monoclinic GeSi3 [Pm], -3% (001) biaxial strain by Tersoff (force field) -> total energy per atom referenced to zero strain 25.00 meV atom⁻¹, mean biaxial stress (tension positive) -6.682 GPa
tetragonal SnSi2 [I4/mmm] by GGA-PBE -> atomic volume 19.7 A^3/atom
cubic Cs3Sb [Fm-3m] by GGA-PBE -> atomic volume 50.7 A^3/atom
TiFeO3 [R3c] by GGA-PBEsol -> largest on-site spin moment 3.619 μB; vs experiment: TiFeO3 (R-3): ordered moment 4 μB (for Fe, approximate, neutron diffraction)
monoclinic NiPt2CoSi4 [Pm] by GGA-PBEsol -> density of states within about 0.2 eV of the Fermi energy 0.253 states/eV per atom
tetragonal AlInN2 [I-42d] by HSE06@PBE -> theoretical electronic band gap 2.49 eV; vs experiment: Al0.5In0.5N (alloy, wurtzite, P63mc): optical gap 2.56 eV (film, sputtered on sapphire, degenerate n-type 10^20-10^21 cm-3, Burstein-Moss shifted)
monoclinic InSe, under 1.5 GPa by PBE+D3(BJ) -> unit-cell parameter a 11.94 Å, unit-cell parameter b 4.121 Å, lattice parameter c 4.293 Å, crystal density 6.532 g/cm^3, mean distance to the closest neighbouring atom 2.669 Å, minimum distance from Se to its nearest neighbors 2.669 Å; vs experiment: InSe (phase not stated) at ambient pressure: density 5.55 g/cm³
Al by PET-MAD-S 1.6 (machine-learned potential) -> modulus of rigidity (Hill average) 31.25 GPa, modulus of elasticity (Hill average) 83.35 GPa, structural energy difference relative to the P63/mmc form -23.85 meV atom⁻¹, ν (Hill average) 0.334, polycrystalline longitudinal sound velocity 6.669 km/s, transverse sound velocity v_t of the polycrystalline aggregate 3.334 km/s; vs experiment: shear modulus 25 GPa, Young's modulus 68.9 GPa (fcc), Poisson's ratio 0.34 (pure, soft), longitudinal speed of sound 6300 m/s, or 6.3 km/s (293 K), transverse speed of sound 3.13 km/s (fcc, resonant ultrasound spectroscopy)
orthorhombic Nb3W4Ta [Cmmm], [001], [010] shear strain component = +2.25% by AM05 -> density of states within about 0.2 eV of the Fermi energy 0.662 states/eV per atom, total energy per atom referenced to zero strain 2.902 meV atom⁻¹, shear component of the stress tensor 2.572 GPa
trigonal SnGe2Se2Te [P3m1] by HSE -> theoretical min. direct gap 0.538 eV
BiSbBr6, sheet by HSE06@PBE -> E_vac − E_VBM 7.20 eV
orthorhombic TaLaSn2O6 [Pmm2] by GGA-PBE -> theoretical min. direct gap 1.317 eV
tetragonal AlTiBi2O6 [P4/mmm] by GGA-PBE -> density of states within about 0.2 eV of the Fermi energy 0.290 states/eV per atom
tetragonal GeS2 [P42/nmc], -3% (001) biaxial strain by MS2 -> theoretical min. direct gap 2.112 eV
MoSSe, atomically thin sheet, +2% in-plane uniaxial strain perpendicular to the shortest lattice vector by GGA-PBE (remark: doubtful) -> electron affinity 4.41 eV
MgO [F-43m] by rVV10 -> energy relative to wurtzite 32.22 meV atom⁻¹